Simulation summary

Crystal, Space group, Case, Theory, Remark, Result, experiment
Co13Ga6Al7, R-3, -, DFT-PBE, -, net moment 0.29 μB per atom, -
PdNiGe, P4/nmm, -, DFT-PBEsol, -, energy of formation -0.51 eV per atom, -
In3GaO6, R3, -, DFT-PBE, -, mean electron mass 0.15 electron masses, -
MgZn2S3, Pmn21, -, LAK, -, mean electron mass 0.25 electron masses, -
SnGe2SiO8, P2/m, -1% (001) biaxial strain, DFT-PBEsol, -, lowest optical phonon at the zone centre (negative if imaginary) 142.4 cm⁻¹; mean electronic relative permittivity 4.215; long-wavelength refractive index (mean over directions) 2.053, -
Nb2WCrN4, Amm2, -1% biaxial strain in the (001) plane, DFT-PBEsol, -, volume 9.8 Å³ per atom, -
spinel Rh2ZnO4, -, -, DFT-PBE, -, hole mass (harmonic mean over directions) 2.362 m_e, -
IrNiSi4, R-3m, -, DFT-PBEsol, -, density of states within about 0.4 eV of the Fermi level 0.253 states/eV per atom, -
Fe, I4/mmm, -, CHGNet 0.3.0 (machine-learned potential), -, volume 10.7 Å³ per atom, "Fe (Im-3m): volume 11.64 Å³/atom (10 K, diffraction)"
SnGe, F-43m, -, DFT (LDA), -, bulk modulus 56 GPa, -
SnMg14Sb, Amm2, -1.2% (001) biaxial strain, DFT-PBEsol, -, "density of states within about 0.4 eV of the Fermi level 0.425 states/eV per atom; mean in-plane stress, positive in tension -1.121 GPa", -
SnTi2PbO6, P4mm, -0.75% (110) biaxial strain, DFT-r2SCAN, doubtful, mean electron mass 1.02 electron masses, -